With DFT (r2SCAN), we obtain for Ti2V2Mn (No. 139) an elastic tensor component C11 of 191 GPa, an elastic tensor component C12 of 66.0 GPa, an elastic tensor component C13 of 76.0 GPa, an elastic tensor component C33 of 153 GPa, an elastic tensor component C44 of 44.4 GPa and an elastic tensor component C66 of 51.0 GPa. Calculations on YSc5S6 (C2/m) with DFT (r2SCAN) yield an elastic tensor component C46 of 34.5 GPa. With r2SCAN+U, we obtain for AgZnCoF6 (No. 9) an elastic tensor component C46 of 5.1 GPa. Calculations on Y2Te4O11 (No. 15) with DFT (r2SCAN) yield an elastic tensor component C11 of 161 GPa, an elastic tensor component C12 of 34.7 GPa, an elastic tensor component C13 of 43.1 GPa, an elastic tensor component C22 of 125 GPa, an elastic tensor component C23 of 44.1 GPa and an elastic tensor component C33 of 78.8 GPa. With DFT (r2SCAN), we obtain for Sc8SnSb5 (I-4) an elastic tensor component C11 of 136 GPa, an elastic tensor component C12 of 47.2 GPa, an elastic tensor component C13 of 45.8 GPa, an elastic tensor component C33 of 135 GPa, an elastic tensor component C44 of 35.2 GPa and an elastic tensor component C66 of 34.6 GPa. With DFT (r2SCAN), we obtain for CrMnAs2 (No. 58) an elastic tensor component C11 of 142 GPa, an elastic tensor component C12 of 41.2 GPa, an elastic tensor component C13 of 45.7 GPa, an elastic tensor component C22 of 140 GPa, an elastic tensor component C23 of 51.9 GPa and an elastic tensor component C33 of 139 GPa. Calculations on rutile GeO2 (No. 136) with DFT (r2SCAN) yield an elastic tensor component C11 of 328 GPa, an elastic tensor component C12 of 186 GPa, an elastic tensor component C13 of 179 GPa, an elastic tensor component C33 of 586 GPa, an elastic tensor component C44 of 158 GPa and an elastic tensor component C66 of 262 GPa. Experiment gives it a C11 of 337.2 GPa (single crystal, ultrasonics), a C12 of 188.2 GPa (single crystal, ultrasonics), a C13 of 187.4 GPa (single crystal, ultrasonics), a C33 of 599.4 GPa (single crystal, ultrasonics), a C44 of 161.5 GPa (rutile structure, 298 K) and a C66 of 258.4 GPa (single crystal, ultrasonics). With DFT (r2SCAN), we obtain for Ti8MnAl2 (Immm) an elastic tensor component C11 of 228 GPa, an elastic tensor component C12 of 57.8 GPa, an elastic tensor component C13 of 63.5 GPa, an elastic tensor component C22 of 198 GPa, an elastic tensor component C23 of 67.0 GPa and an elastic tensor component C33 of 201 GPa. With DFT (r2SCAN), we obtain for Nd12Re5C15 (No. 189) an elastic tensor component C11 of 240 GPa, an elastic tensor component C12 of 82.9 GPa, an elastic tensor component C13 of 50.9 GPa, an elastic tensor component C33 of 242 GPa and an elastic tensor component C44 of 42.7 GPa. With DFT (r2SCAN), we obtain for K2SnSi3O9 (No. 146) an elastic tensor component C11 of 113 GPa, an elastic tensor component C12 of 25.6 GPa, an elastic tensor component C13 of 19.3 GPa, an elastic tensor component C33 of 93.4 GPa, an elastic tensor component C44 of 45.8 GPa and an elastic tensor component C14 of -6.2 GPa. With DFT (r2SCAN), we obtain for YPtGa2 (No. 63) an elastic tensor component C11 of 210 GPa, an elastic tensor component C12 of 82.0 GPa, an elastic tensor component C13 of 114 GPa, an elastic tensor component C22 of 203 GPa, an elastic tensor component C23 of 53.8 GPa and an elastic tensor component C33 of 160 GPa. With DFT (r2SCAN), we obtain for Cr2VS4 (No. 8) an elastic tensor component C44 of 67.8 GPa, an elastic tensor component C55 of 57.5 GPa, an elastic tensor component C66 of 57.0 GPa, an elastic tensor component C15 of -11.8 GPa, an elastic tensor component C25 of 9.2 GPa and an elastic tensor component C35 of 19.8 GPa. With DFT (r2SCAN), we obtain for PdH (No. 225) an elastic tensor component C11 of 211 GPa, an elastic tensor component C12 of 176 GPa and an elastic tensor component C44 of 63.7 GPa. Calculations on SrCuSbOSe2 (No. 11) with DFT (r2SCAN) yield an elastic tensor component C11 of 96.1 GPa, an elastic tensor component C12 of 33.3 GPa, an elastic tensor component C13 of 33.3 GPa, an elastic tensor component C22 of 107 GPa, an elastic tensor component C23 of 33.5 GPa and an elastic tensor component C33 of 73.7 GPa. Calculations on BaPTe3 (No. 14) with r2SCAN+rVV10 yield an elastic tensor component C46 of -5.9 GPa. With DFT (r2SCAN), we obtain for Zr8Co2Ru (C2/m) an elastic tensor component C44 of 47.6 GPa, an elastic tensor component C55 of 27.8 GPa, an elastic tensor component C66 of 52.6 GPa, an elastic tensor component C15 of -5.2 GPa, an elastic tensor component C25 of -1.2 GPa and an elastic tensor component C35 of -9.0 GPa. Calculations on LiPF6 (No. 148) with DFT (r2SCAN) yield an elastic tensor component C11 of 45.0 GPa, an elastic tensor component C12 of -0.5 GPa, an elastic tensor component C13 of 18.0 GPa, an elastic tensor component C33 of 71.5 GPa, an elastic tensor component C44 of 26.7 GPa and an elastic tensor component C14 of -6.2 GPa. Calculations on SrPdSnGe2 (I4mm) with DFT (r2SCAN) yield an elastic tensor component C11 of 98.4 GPa, an elastic tensor component C12 of 62.4 GPa, an elastic tensor component C13 of 60.2 GPa, an elastic tensor component C33 of 104 GPa, an elastic tensor component C44 of 27.4 GPa and an elastic tensor component C66 of 25.8 GPa. With r2SCAN+rVV10, we obtain for C7H7IO2 (No. 4) an elastic tensor component C11 of 10.4 GPa, an elastic tensor component C12 of 7.9 GPa, an elastic tensor component C13 of 7.7 GPa, an elastic tensor component C22 of 22.3 GPa, an elastic tensor component C23 of 10.0 GPa and an elastic tensor component C33 of 18.8 GPa. Calculations on BiVO3F (No. 14) with r2SCAN+U yield an elastic tensor component C44 of 43.5 GPa, an elastic tensor component C55 of 33.0 GPa, an elastic tensor component C66 of 44.3 GPa, an elastic tensor component C15 of 1.4 GPa, an elastic tensor component C25 of 6.9 GPa and an elastic tensor component C35 of -13.7 GPa. Calculations on Nb4Mo3Fe (Pmmm) with DFT (r2SCAN) yield an elastic tensor component C11 of 352 GPa, an elastic tensor component C12 of 127 GPa, an elastic tensor component C13 of 129 GPa, an elastic tensor component C22 of 312 GPa, an elastic tensor component C23 of 176 GPa and an elastic tensor component C33 of 305 GPa. With DFT (r2SCAN), we obtain for Cr2PdPt6 (No. 12) an elastic tensor component C11 of 305 GPa, an elastic tensor component C12 of 184 GPa, an elastic tensor component C13 of 169 GPa, an elastic tensor component C22 of 311 GPa, an elastic tensor component C23 of 193 GPa and an elastic tensor component C33 of 318 GPa. Calculations on Ca2Ir2InAl3 (No. 8) with DFT (r2SCAN) yield an elastic tensor component C44 of 68.5 GPa, an elastic tensor component C55 of 35.0 GPa, an elastic tensor component C66 of 33.3 GPa, an elastic tensor component C15 of -4.9 GPa, an elastic tensor component C25 of 4.9 GPa and an elastic tensor component C35 of 5.4 GPa. Calculations on Mg4Ag2In5 (No. 10) with DFT (r2SCAN) yield an elastic tensor component C11 of 86.4 GPa, an elastic tensor component C12 of 35.6 GPa, an elastic tensor component C13 of 43.6 GPa, an elastic tensor component C22 of 84.1 GPa, an elastic tensor component C23 of 32.3 GPa and an elastic tensor component C33 of 90.8 GPa. With DFT (r2SCAN), we obtain for V2O5 (C2/m) an elastic tensor component C46 of 0.1 GPa. Calculations on Cu3Ag (C2/m) with DFT (r2SCAN) yield an elastic tensor component C46 of 2.2 GPa. With r2SCAN+rVV10, we obtain for BaSr2SnO (No. 123) an elastic tensor component C11 of 88.6 GPa, an elastic tensor component C12 of 31.9 GPa, an elastic tensor component C13 of 21.1 GPa, an elastic tensor component C33 of 101 GPa, an elastic tensor component C44 of 32.1 GPa and an elastic tensor component C66 of 48.7 GPa. Calculations on V3NiAl (No. 11) with DFT (r2SCAN) yield an elastic tensor component C11 of 285 GPa, an elastic tensor component C12 of 119 GPa, an elastic tensor component C13 of 92.7 GPa, an elastic tensor component C22 of 276 GPa, an elastic tensor component C23 of 83.8 GPa and an elastic tensor component C33 of 300 GPa. Calculations on CaFeNiAs2 (No. 119) with DFT (r2SCAN) yield an elastic tensor component C11 of 154 GPa, an elastic tensor component C12 of 41.1 GPa, an elastic tensor component C13 of 54.6 GPa, an elastic tensor component C33 of 57.5 GPa, an elastic tensor component C44 of 27.2 GPa and an elastic tensor component C66 of 35.9 GPa. With r2SCAN+U, we obtain for SrMn(PO4)2 (C2/m) an elastic tensor component C46 of -15.9 GPa. Calculations on Ca4AlSn3 (Pmm2) with DFT (r2SCAN) yield an elastic tensor component C44 of 18.3 GPa, an elastic tensor component C55 of 29.4 GPa and an elastic tensor component C66 of 35.4 GPa. With r2SCAN+U, we obtain for Fe2CrTi3(PO4)6 (No. 1) an elastic tensor component C24 of -9.7 GPa, an elastic tensor component C25 of -7.0 GPa, an elastic tensor component C26 of -22.1 GPa, an elastic tensor component C34 of -10.0 GPa, an elastic tensor component C35 of -16.3 GPa and an elastic tensor component C36 of -4.7 GPa.